First-principles data

According to r2SCAN, NaCaLaF6 in P3, no. 143 ((0001)-plane biaxial strain: -2%) has a unit-cell parameter a of 5.935 Å, a cell parameter along the c axis of 3.821 Å, a ρ_calc of 4.502 g/cc, a mean distance to the closest neighbouring atom of 2.295 Å, a shortest Na–X distance (X in the first shell) of 2.264 Å and a maximum first-shell Na–neighbour separation r_max of 2.302 Å.
According to r2SCAN, In4GaAsSb4 in Imm2, no. 44 ((001)-plane biaxial strain: +1.2%) has a unit-cell parameter a of 4.570 Å, a b lattice parameter of 4.570 Å, a cell parameter along the c axis of 31.51 Å, a ρ_calc of 5.505 g/cc, a mean distance to the closest neighbouring atom of 2.752 Å and a shortest Sb–X distance (X in the first shell) of 2.707 Å.
According to PBEsol, Sc3AlN4 in R-3m, no. 166 ((0001)-plane biaxial strain: +1%) has a unit-cell parameter a of 3.128 Å, a cell parameter along the c axis of 30.04 Å, a ρ_calc of 4.265 g/cc, a mean distance to the closest neighbouring atom of 2.186 Å, a shortest Sc–X distance (X in the first shell) of 2.219 Å and a maximum first-shell Sc–neighbour separation r_max of 2.224 Å.
According to r2SCAN, cadmium pyroarsenate in C2/c, no. 15 (remark: doubtful: two programs disagree under PBEsol) has a unit-cell parameter a of 6.991 Å.
At the PBEsol level, SnGeSTe in Pm (-1% biaxial strain in the (100) plane) shows a unit-cell parameter a of 4.590 Å, a b lattice parameter of 4.025 Å, a cell parameter along the c axis of 5.789 Å, a ρ_calc of 5.452 g/cc, a mean distance to the closest neighbouring atom of 2.673 Å and a shortest Sn–X distance (X in the first shell) of 2.729 Å.
According to PBEsol, Mg2CoSn in P6_3/mmc, no. 194 has a unit-cell parameter a of 4.383 Å, a cell parameter along the c axis of 8.587 Å, a ρ_calc of 5.261 g/cc and a mean distance to the closest neighbouring atom of 2.663 Å.
According to r2SCAN, AgMnAlTe3 in P1, no. 1 has a unit-cell parameter a of 4.376 Å, a b lattice parameter of 6.402 Å, a cell parameter along the c axis of 7.686 Å, a ρ_calc of 5.109 g/cc and a mean distance to the closest neighbouring atom of 2.659 Å.
At the r2SCAN level, HfRh2Ga in I4/mmm, no. 139 shows a unit-cell parameter a of 4.209 Å, a cell parameter along the c axis of 6.899 Å, a ρ_calc of 12.33 g/cc and a mean distance to the closest neighbouring atom of 2.721 Å.
At the r2SCAN+rVV10 level, HfZrNbTe6 in P3m1, no. 156 ((0001)-plane biaxial strain: -0.8%) shows a unit-cell parameter a of 3.851 Å, a cell parameter along the c axis of 20.40 Å, a ρ_calc of 7.149 g/cc, a mean distance to the closest neighbouring atom of 2.857 Å, a shortest Zr–X distance (X in the first shell) of 2.881 Å and a maximum first-shell Zr–neighbour separation r_max of 2.883 Å.
At the r2SCAN+rVV10 level, CoC2N2S2 in C2/m, no. 12 (external pressure of 2 GPa) shows a unit-cell parameter a of 10.46 Å, a b lattice parameter of 3.593 Å, a cell parameter along the c axis of 5.770 Å, a ρ_calc of 2.762 g/cc and a mean distance to the closest neighbouring atom of 1.414 Å. Experimentally, CoC2N2S2 (C2/m) at ambient pressure has a density of 1.955 g/cm³. Experimentally, CoC2N2S2 (C2/m) has a = 10.612, b = 3.709, c = 6.14 Å (1.5 K, neutron powder diffraction, on the paper's own axes).
According to r2SCAN, Cu2Ga3 in P-3m1, no. 164 (+1.5% uniaxial strain parallel to [0001]) has a unit-cell parameter a of 4.138 Å, a cell parameter along the c axis of 5.069 Å, a ρ_calc of 7.429 g/cc, a mean distance to the closest neighbouring atom of 2.488 Å, a shortest Cu–X distance (X in the first shell) of 2.484 Å and a maximum first-shell Cu–neighbour separation r_max of 2.824 Å.
At the HSE06 level, lithium zirconate in Cmmm, no. 65 shows a unit-cell parameter a of 4.190 Å, a b lattice parameter of 9.499 Å, a cell parameter along the c axis of 3.219 Å, a ρ_calc of 3.969 g/cc and a mean distance to the closest neighbouring atom of 1.976 Å. Experiment gives Li2ZrO3 (C2/c) a density of 4150 kg/m³ (298 K, theoretical density).
According to PBEsol, Mo2Ru3Ni in P-6m2, no. 187 has a unit-cell parameter a of 2.721 Å, a cell parameter along the c axis of 12.74 Å, a ρ_calc of 11.26 g/cc, a mean distance to the closest neighbouring atom of 2.616 Å, a shortest Ru–X distance (X in the first shell) of 2.565 Å and a maximum first-shell Ru–neighbour separation r_max of 2.721 Å.
According to r2SCAN, scheelite lanthanum niobate (-3% uniaxial strain parallel to [001]) has a unit-cell parameter a of 5.444 Å, a cell parameter along the c axis of 11.28 Å, a ρ_calc of 5.878 g/cc, a mean distance to the closest neighbouring atom of 1.970 Å, a shortest O–X distance (X in the first shell) of 1.868 Å and a maximum first-shell O–neighbour separation r_max of 1.868 Å. Experimentally, unstrained LaNbO4 (monoclinic, C2/c) has a density of 5.906 g/cm³ (powder, X-ray density, XRD unit cell).
According to r2SCAN, Ir3Ga2Al in P4/mmm, no. 123 ((001)-plane biaxial strain: -0.75%) has a unit-cell parameter a of 2.992 Å, a cell parameter along the c axis of 9.165 Å, a ρ_calc of 15.04 g/cc, a mean distance to the closest neighbouring atom of 2.605 Å, a shortest Ir–X distance (X in the first shell) of 2.594 Å and a maximum first-shell Ir–neighbour separation r_max of 2.618 Å.
According to r2SCAN, Ti3Ta3Si4 in Amm2, no. 38 has a unit-cell parameter a of 3.439 Å, a b lattice parameter of 9.413 Å, a cell parameter along the c axis of 9.458 Å, a ρ_calc of 8.664 g/cc and a mean distance to the closest neighbouring atom of 2.502 Å.